First-principles data

Zr2RhCu [P21/m] | r²SCAN+rVV10 | volume: 18 Å³ per atom
CaBi2Te4 [R-3m] | vdW-DF-cx | volume: 33 Å³ per atom
BaCu2Ga3 [Cmcm] | r²SCAN | volume: 19 Å³ per atom
A15 Nb3Os [Pm-3n] | r²SCAN | volume: 17 Å³ per atom; vs expt.: volume = 16.93 Å³/atom (diffraction)
Y27SnN26 [Fm-3m] | r²SCANh | volume: 15 Å³ per atom
ZnInAlSe4 [I-4] | r²SCAN+rVV10 | volume: 25 Å³ per atom
TbNiGe2 [Cmcm] | r²SCAN | volume: 18 Å³ per atom; vs expt.: volume = 17.06 Å³/atom (diffraction)
CrAs [F-43m] | r²SCAN+rVV10 | volume: 22 Å³ per atom; vs expt.: CrAs (Pnma): volume = 15.57 Å³/atom (diffraction)
MgMnN2 [R-3m] | r²SCAN+rVV10 | volume: 9 Å³ per atom
ZrSI [Pmmn] | r²SCAN+rVV10 | volume: 28 Å³ per atom
FeNi12Si3 [P4/mmm] | r²SCAN | volume: 11 Å³ per atom
Mg2Rh3Al [Cmmm] | r²SCAN | volume: 14 Å³ per atom
AuSb [Pmma] | r²SCAN+rVV10 | volume: 22 Å³ per atom
TbTeI [Pmmn] | HSE06+D3 | volume: 36 Å³ per atom
NiPdGe [Pnma] | r²SCAN | volume: 13 Å³ per atom
D023 MnPd3 [I4/mmm] | r²SCAN | volume: 15 Å³ per atom; vs expt.: volume = 14.83 Å³/atom (diffraction)
Cu10Hg3Zn2Sn5S20 [C2] | r²SCAN | volume: 21 Å³ per atom
AlNbO4 [Pm] | HSE06 | volume: 12 Å³ per atom
NiCoV4O12 [C2] | r²SCAN+U | volume: 13 Å³ per atom
K2Mn3F8 [C2/m] | r²SCAN+U | volume: 17 Å³ per atom
Dy2Zr2N3 [C2/m] | r²SCAN | volume: 15 Å³ per atom
Bi2SnTe4 [R-3m] | r²SCAN+rVV10 | volume: 35 Å³ per atom
Ca4OF6 [P42/nmc] | r²SCAN | volume: 14 Å³ per atom
Hf2Al3C4 [P63/mmc] | GGA-PBEsol | volume: 12 Å³ per atom